With r2SCAN meta-GGA, we obtain for monoclinic Rb₂CaThO₄ (P2/m, monoclinic) an effective mass of electrons of 0.69 m_e.
With r2SCAN+U, we obtain for monoclinic Bi₂MnTiO₆ (Pm, monoclinic) an effective mass of electrons of 0.45 m_e.
With r2SCAN meta-GGA, we obtain for orthorhombic RbBeScS₃ (Cmcm, orthorhombic) an effective mass of electrons of 0.92 m_e.
Calculations on monoclinic BaS₂F₁₀ (C2/c, monoclinic) with r2SCAN+rVV10 yield an effective mass of electrons of 6.20 m_e.
Calculations on WZ InP with r2SCAN+rVV10 yield an effective mass of electrons of 0.09 m_e. In the lab, InP (P63mc) shows an electron mass of 0.078 m_e (nanostructure, along c, magneto-photoluminescence up to 29 T).
Calculations on rhombohedral CaBi₂O₄ (R-3m, rhombohedral) with r2SCAN+rVV10 yield an effective mass of electrons of 1.30 m_e.
Calculations on Tl2ScNpSe4 (P2/m) with r2SCAN+rVV10 yield an effective mass of electrons of 1.00 m_e.
With r2SCAN meta-GGA, we obtain for trigonal K₂Cr₂HAsO₁₀ (P3₂, trigonal) an effective mass of electrons of 10.00 m_e.
Calculations on rhombohedral Na₂LiAcBr₆ (R3, rhombohedral) with r2SCAN+rVV10 yield an effective mass of electrons of 0.49 m_e.
Calculations on orthorhombic ordered K₀.₇₅Na₀.₂₅Se (Immm, orthorhombic) with r2SCAN+rVV10 yield an effective mass of electrons of 0.38 m_e.
Calculations on triclinic Cd₂Mn(PO₄)₂ (P-1, triclinic) with r2SCAN+U yield an effective mass of electrons of 0.44 m_e.
With r2SCAN+U, we obtain for monoclinic Sr₂CrF₈ (C2/m, monoclinic) an effective mass of electrons of 17.00 m_e.
Calculations on Cs3Ca2PbF9 (P-3m1) with r2SCAN meta-GGA yield an effective mass of electrons of 1.20 m_e.
With r2SCAN+rVV10, we obtain for C4H12N6O3 (P-1) an effective mass of electrons of 17.00 m_e.
With r2SCAN meta-GGA, we obtain for monoclinic LaAlO₃ (C2/c, monoclinic) an effective mass of electrons of 3.80 m_e.
Calculations on Ba3V4O13 (C2/c) with r2SCAN meta-GGA yield an effective mass of electrons of 31.00 m_e.